DFT (PBEsol) predicts that ZnCd₅O₆ [Amm2] has a density of states within about 0.4 eV of the Fermi level of 0.036 states/eV per atom. DFT (PBE) gives SnSi₅ [Imm2] a formation energy of 0.08 eV per atom. HSE06@PBE gives a sheet of GeBi2Te4 (-0.5% uniaxial strain in its plane, at right angles to a shortest lattice vector) (remark: doubtful) an electron affinity of 4.10 eV. DFT (LDA) gives CsGaF4 [I-4m2] a lowest optical phonon at the zone centre (negative if imaginary) of -45.14 cm⁻¹. DFT (r2SCAN) predicts that ZrW3Si2Ge2 [Pmm2] has a density of states within about 0.2 eV of the Fermi level of 0.409 states/eV per atom. GLLB-SC gives ZnCd₃S₃Se [Pm] (+2.25% uniaxial strain along [010]) a mean electron effective mass of 0.15 electron masses. PET-OMat-S (machine-learned potential) gives La2FeScO6 [R-3] (-3% uniaxial strain along [0001]) an energy relative to the unstrained cell of 7.491 meV/atom and a uniaxial stress, positive in tension of -6.308 GPa. MACE-MPA-0+D3(BJ) (machine-learned potential) predicts that MoWS₂Te₂ [P6̄m2] has a lowest optical phonon at the zone centre (negative if imaginary) of 16.33 cm⁻¹. r2SCAN+rVV10 gives Pd2NCl [P42] (remark: doubtful: it includes the strain energy of another functional's geometry) a formation energy of 0.29 eV per atom. DFT (LDA) predicts that Ga₃InTe₄ [P3m1] has a density of states within about 0.2 eV of the Fermi level of 0.019 states/eV per atom. MACE-MPA-0 (machine-learned potential) predicts that ZrSiO₄ [Pmc2₁] has a volume of 17.9 Å³ per atom. In the lab, ZrSiO4 (I41/amd) shows a volume of 10.90 Å³/atom (diffraction). DFT (PBEsol) gives Ir₃LaGeSi [P6/mmm] a volume of 17.0 Å³ per atom. DFT (PBEsol) predicts that SbBiN2O [Cc] (+1.8% shear strain between [010] and [001]) has an energy relative to the unstrained cell of 0.437 meV/atom and a shear stress of 0.495 GPa. optB88-vdW gives Sb₃Ga₃P₂As₄ [Cm] a volume of 25.6 Å³ per atom. PBE+D3(BJ) gives Ge [R3̄] (at 8 GPa) a density of states within about 0.2 eV of the Fermi level of 0.122 states/eV per atom and an enthalpy relative to the diamond structure of -8.540 meV/atom. PBE+U gives Ga₂Gd₅As [Amm2] a lattice constant a of 6.462 Å, a lattice constant b of 15.15 Å and a lattice constant c of 8.726 Å. DFT (PBE) gives gamma′-PdFe₃N a net magnetic moment of 1.60 μB per atom. DFT (PBEsol) predicts that VMg₁₄Na [P6̄m2] (+1.6% biaxial strain in the (0001) plane) has a net magnetic moment of 0.20 μB per atom. MACE-MPA-0 (machine-learned potential) gives CuAgHf₄ [C2/m] (-1% uniaxial strain along [001]) an energy relative to the unstrained cell of 0.822 meV/atom and a uniaxial stress, positive in tension of -1.332 GPa. DFT (PBE) gives Tm2Fe15Ga2C3 [R-3m] a volume of 12.2 Å³ per atom. PBEsol+D3 predicts that CdMg2ZnO4 [Pm] (+3.38% shear strain between [010] and [001]) has a mean electron effective mass of 0.24 electron masses. DFT (PBEsol) gives Ti₄MgO₈ [R3̄m] (+0.8% biaxial strain in the (0001) plane) a volume of 11.2 Å³ per atom. DFT (PBEsol) predicts that VNb₃C₂N₂ [Cm] has a formation energy of -0.76 eV per atom. rev-vdW-DF2 predicts that Ga₂TeSe [P3m1] has an elastic constant C33 of 30.05 GPa, an elastic constant C44 of 9.62 GPa and a Poisson's ratio (Hill average) of 0.245.